DFT results

FePdNi2 intermetallic (space group P4/mmm) by DFT-LDA -> magnetic moment 1.1 μ_B/atom
FeCo2CSn (space group P4/mmm) by DFT (PBEsol) -> magnetic moment 0.2 μ_B/atom
MnFe3Ni3Co intermetallic (space group Amm2), superlattice period 1 + 1 by DFT-LDA -> magnetic moment 1.9 μ_B/atom
Ta2MoCo intermetallic (space group Fm-3m) by revTPSS -> magnetic moment 0.3 μ_B/atom
Ti2CuRuNi2Al2 (space group P4mm), 1 + 1 superlattice by DFT (PBE) -> magnetic moment 0.1 μ_B/atom
Zn2C2Co3Ni3 (space group R-3m), superlattice period 2 + 2 by DFT (PBE) -> magnetic moment 0.0 μ_B/atom
VGeO4 (space group Cmmm), superlattice period 1 + 1 by DFT (PBEsol) -> magnetic moment 0.2 μ_B/atom
ordered Mo0.5W0.5Ru2Co (space group P-6m2), superlattice period 1 + 1 by DFT (r2SCAN) -> magnetic moment 0.6 μ_B/atom
Co6NiPd intermetallic (space group Pmn2_1), superlattice period 2 + 2 by DFT (PBEsol) -> magnetic moment 1.4 μ_B/atom
Cr2Se2Te, free-standing 2D crystal, 180°-twisted bilayer, Te-on-Cr stacking by rev-vdW-DF2 -> magnetic moment 1.2 μ_B/atom
MnCrRhCo intermetallic (space group P4/nmm), superlattice period 1 + 1 by rSCAN -> magnetic moment 1.8 μ_B/atom
half-Heusler GdPtBi by DFT (r2SCAN) -> magnetic moment 2.3 μ_B/atom [expt.: saturation moment per atom 2.167 μB (single crystal, in a saturating field, 1.4 K, high-field magnetisation)]